{"compound": "Cr4NbGa3", "space_group": "I4/mmm", "method": "PET-OMat-S (machine-learned potential)", "atomic volume [A^3/atom]": 14.3}
{"compound": "Pd6AgAuZn4", "space_group": "I4/mmm", "method": "r2SCAN", "atomic volume [A^3/atom]": 14.6}
{"compound": "scheelite-type BaWO4", "system": "-0.75% biaxial strain in the (001) plane", "method": "PET-OMat-S (machine-learned potential)", "atomic volume [A^3/atom]": 17.5}
{"compound": "C2H8Cl2N4O2Zn", "space_group": "P-1", "method": "rVV10", "atomic volume [A^3/atom]": 11.1}
{"compound": "CdSnO3", "space_group": "R-3", "system": "at 10 GPa", "method": "HSE06", "atomic volume [A^3/atom]": 12.3}
{"compound": "D03-ordered Fe3Al", "method": "MEAM (force field)", "atomic volume [A^3/atom]": 11.9}
{"compound": "CeNiGe", "space_group": "P63/mmc", "experimental value": "CeNiGe (Pnma): volume 18.83 Å³/atom (diffraction)", "method": "PET-OMat-S (machine-learned potential)", "atomic volume [A^3/atom]": 19.4}
{"compound": "Y3Ir", "space_group": "Cmcm", "system": "at 8 GPa", "method": "PET-MAD-S 1.6 (machine-learned potential)", "atomic volume [A^3/atom]": 24.0}
{"compound": "FeIr2Zn", "space_group": "P4/mmm", "method": "PBEsol", "atomic volume [A^3/atom]": 13.1}
{"compound": "Hf3B2N", "space_group": "P-3m1", "method": "HSE06", "atomic volume [A^3/atom]": 13.1}
{"compound": "Ca2CdSbBi", "space_group": "Cmc21", "method": "HSE06", "atomic volume [A^3/atom]": 30.6}
{"compound": "WMo2O8", "space_group": "C2/m", "method": "MACE-MPA-0 (machine-learned potential)", "atomic volume [A^3/atom]": 17.8}